First-principles data

CaPdAu4 (F-43m) by DFT-PBEsol -> volume per atom 18.8 Å^3/atom
Nb2Au3 (Immm) by DFT-PBEsol -> volume per atom 16.9 Å^3/atom
Ca2RhCuGa (Imm2), 0.5 GPa by r2SCAN+SOC -> volume per atom 20.4 Å^3/atom
Ba3Sb2O8 (R-3m), -2.4% biaxial strain parallel to (0001) by DFT-HSE06 -> volume per atom 17.1 Å^3/atom
tetragonal barium metatitanate (P4mm) by DFT-r2SCAN -> volume per atom 13.0 Å^3/atom; vs experimental value: volume = 12.81 Å³/atom (298 K, diffraction)
GeC2N2S2 (P-1) by rVV10 -> volume per atom 19.0 Å^3/atom
In2Al2N3Sb (Pm), -1.5% biaxial strain parallel to (100) by DFT-PBEsol -> volume per atom 16.2 Å^3/atom
cubic BAs (F-43m), at 6 GPa by DFT-r2SCAN -> volume per atom 13.2 Å^3/atom; vs experimental value: BAs (F-43m) at ambient pressure: volume = 13.63 Å³/atom (diffraction)